With PBEsol, we obtain for hexagonal strontium digallide (P6/mmm, No. 191) an ω_ln of 12.0 meV, a λ_L (clean limit) of 60 nm, a coherence length ξ of the defect-free superconductor of 2984 nm and a λ_ep⟨(ħω)²⟩ of 87 meV².
With anisotropic Eliashberg theory in PBEsol, we obtain for trigonal Cu₄NaS₄ (P3̄m1, No. 164) a T_c (aniso. Eliashberg) of 0.0 K.
Calculations on tetragonal magnesium thioaluminate (I4̄, No. 82) with r2SCAN yield a net magnetization of 0.00 μB/atom.
With r2SCAN, we obtain for rhombohedral InMg₂Li₂ (R3̄m, No. 166) a ΔH_f of -0.22 eV per atom.
Calculations on BaNbO2N (P4mm) with HSE06 yield a calculated minimum vertical gap between the valence and conduction bands of 2.80 eV.
Calculations on the (116) face of tetragonal Cu₂Pd₅Pr (I4/mmm, No. 139) with PBEsol yield a γ_surf of 1.61 J m-2.
Calculations on orthorhombic Ga₂InN₃ (Cmc2₁, No. 36) with HSE06 yield a calculated minimum vertical gap between the valence and conduction bands of 2.19 eV, a mass per unit volume of 6.52 g/cc and an E_compound − E_competing phases of 37 meV atom⁻¹.
Calculations on enargite (Cu₃AsS₄) with a calculation of effective masses (r²SCAN on HSE06's structure, without spin-orbit coupling) yield an average hole effective mass of 1.08 m0, a conduction-band density of states effective mass of 0.17 m0, a lightest principal electron mass of 0.18 m0, a heaviest principal electron mass of 0.21 m0, an interband spacing to the next-higher band at the electron band edge of 0.42 eV and a hole density-of-states effective mass of 1.25 m0.
With PBEsol, Reuss's bound at 300 K, we obtain for half-Heusler IrZrAs a bulk modulus in the Reuss approximation at 300 K calculated with the PBEsol functional of 167 GPa.
With r²SCAN+rVV10, we obtain for CsAgCl3 (I4/mmm) a volume of 26.9 Å³/atom. Experimentally, it has a volume of 28.23 Å³/atom (diffraction).
With r2SCAN, we obtain for tetragonal SnNi₂Sc₂ (P4/mbm, No. 127) a CIELAB a* − b* of 3.
Calculations on cubic MgSc (Fd3̄m, No. 227) with r2SCAN (remark: the magnetic order is undecided) yield a net magnetization of 0.00 μB/atom.
With a learned potential, harmonic, on a structure that the potential relaxed and DFT didn't, we obtain for cubic thallium molybdate (Fd3̄m, No. 227) a lowest zone-center optical phonon frequency (MLIP, imaginary shown as negative) of -5 cm-1, a MLIP highest zone-center phonon frequency without the non-analytical correction of 885 cm-1, a MLIP-predicted frequency of the softest cell-doubling mode (negative for an unstable mode) of -9 cm-1, a frequency of the most unstable phonon mode with a machine-learned interatomic potential (negative, or 0 if all modes are stable) of -14 cm-1 and a maximum phonon frequency (machine-learning potential) of 886 cm-1.
With HSE06, we obtain for NaReN2 (P63/mmc) a calculated bandgap energy of 0.70 eV.
With HSE06, we obtain for orthorhombic TlSeCN (Pbcm, No. 57) a calculated minimum vertical gap between the valence and conduction bands of 2.70 eV.
Calculations on tetragonal GaOF (P4₁2₁2, No. 92) with r²SCAN+D4 yield a ΔH_f of -2.47 eV per atom.
With the Bethe-Salpeter equation for an X-ray absorption spectrum (on r²SCAN's bands), we obtain for monoclinic NF₈Br (Cm, No. 8) a σ_abs at the first N K-edge XAS peak (BSE) of 24.654 Mb.
With r2SCAN, we obtain for tetragonal AuNa₂ (I4/mcm, No. 140) a volume of 24.9 Å³/atom. Experimentally, it has a volume of 25.31 Å³/atom (diffraction).
Calculations on tetragonal BiMgK (P4/nmm, No. 129) with r²SCAN+rVV10 yield a volume of 33.0 Å³/atom.
Calculations on monoclinic Hg₄Cl₃ (C2/m, No. 12) with r²SCAN+rVV10 yield a mass per unit volume of 8.13 g/cc, an E_compound − E_competing phases of 16 meV atom⁻¹ and a cohesive energy of the solid of 1.60 eV per atom.
With HSE06, we obtain for orthorhombic CrRb₂Se₂ (Immm, No. 71) a calculated bandgap energy of 2.64 eV.
With r²SCAN+rVV10, we obtain for monoclinic ordered ZrNI₀.₅Cl₀.₅ (P2/m, No. 10) a ΔH_f of -1.94 eV per atom.
With a constant relaxation time in r²SCAN with spin-orbit coupling, we obtain for tetragonal copper(I) chloride (P4₂/ncm, No. 138) (temperature: 600, doping: 21) a thermopower at 600 K for electron doping of 10²¹ cm⁻³ within the constant scattering time approximation of -52 μV K⁻¹ and a thermopower at 600 K for hole doping of 10²¹ cm⁻³ within the constant scattering time approximation of 159 μV K⁻¹.
With an optimally tuned hybrid (PBE-based), we obtain for orthorhombic indium selenoiodide (Pnma, No. 62) a tuned short-range Hartree–Fock exchange fraction of 43.4 % and a Wannier function spread (tuning orbital) of 2.41 Å².